DFT results

We ran r2SCAN meta-GGA on the (100) ZrPtSi₂ surface (Pmn2₁) (8.1 Å film) and found that its E_vac − E_F is 4.16 eV.
We ran DFT-LDA on the (100) surface of VMoCo2Si2 (Pmn21) (3.5 Å film) and found that its E_vac − E_F is 4.92 eV.
We ran DFT (PBEsol) on the (001) surface of Mn2Fe3 (C2/m) (4.4 Å film) and found that its E_vac − E_F is 3.98 eV.
We ran DFT (PBE) on the (100) MoGeSi surface (Pmn2₁) (6.8 Å film) and found that its E_vac − E_F is 4.57 eV.
When the (100) surface of VMoGe4 (P21/m) (6.3 Å film) is calculated with DFT (PBE), the E_vac − E_F is 4.54 eV.
We ran DFT (PBE) on the (010) surface of TaWMo2 (Cmm2) (4.6 Å film) and found that its E_vac − E_F is 4.54 eV.
We ran PBE+D3(BJ)+SOC on the (001) fcc cadmium metal surface (6.8 Å film) and found that its E_vac − E_F is 3.97 eV. When Cd (hcp, P63/mmc) is measured, the work function is 4.2 eV.
We ran optB88-vdW on the (100) MnP-type zirconium monotelluride surface (3.7 Å film) and found that its E_vac − E_F is 4.38 eV.
When the (010) surface of PtPdSi2 (Pmc21) (11.9 Å film) is calculated with DFT-LDA, the E_vac − E_F is 5.01 eV.
We ran r2SCAN meta-GGA on the (11-20) surface of HfC (P63mc) (9.4 Å film) and found that its E_vac − E_F is 3.06 eV. As measured, HfC (Fm-3m) has a work function of 4.63 eV.
When the (110) TiTaGe₂Si₂ surface (F222) (6.3 Å film) is calculated with DFT-LDA, the E_vac − E_F is 4.78 eV.
When the (110) Co₂GaAl surface (P4/mmm) (4.1 Å film) is calculated with DFT-LDA, the E_vac − E_F is 4.88 eV.
When the (100) surface of LaNi2Ge2 (I4/mmm) (4.2 Å film) is calculated with r2SCAN meta-GGA, the E_vac − E_F is 3.90 eV.
We ran DFT-LDA on the (100) Ga₃SbS₄ surface (I4/mmm) (13.5 Å film) and found that its E_vac − E_F is 4.42 eV.
We ran DFT (PBEsol) on the (112̄0) NbWMo surface (P3m1) (9.0 Å film) and found that its E_vac − E_F is 4.59 eV.
We ran DFT (PBEsol) on the (100) HfZrSi₂ surface (Pmn2₁) (3.8 Å film) and found that its E_vac − E_F is 3.98 eV.